When TaNbO5 in No. 31 is calculated with GGA-PBEsol, the volume is 13.8 Å³/atom.
In the lab, K2Sn2O3 (R-3m) shows a volume of 21.28 Å³/atom (diffraction). We ran r²SCAN on rhombohedral K2Sn2O3 in R-3m and found that its volume is 21.3 Å³/atom.
When GeCu2O4 in No. 121 is calculated with MACE-MPA-0 (machine-learned potential), the volume is 12.5 Å³/atom.
We ran GGA-PBE on Sc3Al2N5 in I4/mmm and found that its volume is 10.4 Å³/atom.
We ran LDA on Ta2Se3S in P3m1 and found that its volume is 19.6 Å³/atom.
When BeTa3Ga in No. 65 is calculated with PET-OMat-S (machine-learned potential), the volume is 15.5 Å³/atom.
We ran GGA-PBEsol on Mg3ZnSeS3 in Amm2 and found that its volume is 17.7 Å³/atom.
Measurements on Sc2O3 (Ia-3) find a volume of 11.80 Å³/atom (diffraction). When Sc2O3 in No. 12 is calculated with rigid-ion Morse (force field), the volume is 12.2 Å³/atom.
When Rb2KF3 in No. 15 is calculated with PET-MAD-S 1.6+D3(BJ) (machine-learned potential), the volume is 20.7 Å³/atom.
We ran SevenNet-0 (machine-learned potential) on Co2AgCu in No. 8 (remark: doubtful: it relaxed to a cell whose proportions differ from the given one's by over 8%) and found that its volume is 13.1 Å³/atom.
Experimentally, GaSe (P63/mmc) has a volume of 24.13 Å³/atom (diffraction). When γ-GaSe is calculated with PBE+D3(BJ), the volume is 24.5 Å³/atom.
Experiment gives Cu (Fm-3m) a volume of 11.58 Å³/atom (diffraction). We ran GGA-PBEsol on Cu in Fm-3m and found that its volume is 11.3 Å³/atom.
We ran GGA-PBE on TiVO4 in No. 119 and found that its volume is 11.4 Å³/atom.
When AlGa3N4 in No. 215 is calculated with PET-OMAD-S (machine-learned potential), the volume is 11.2 Å³/atom.
We ran MACE-MPA-0 (machine-learned potential) on Sc2Ta2GaAs in No. 22 and found that its volume is 17.9 Å³/atom.
We ran LDA on BaFe2S4 in I4/m and found that its volume is 18.7 Å³/atom.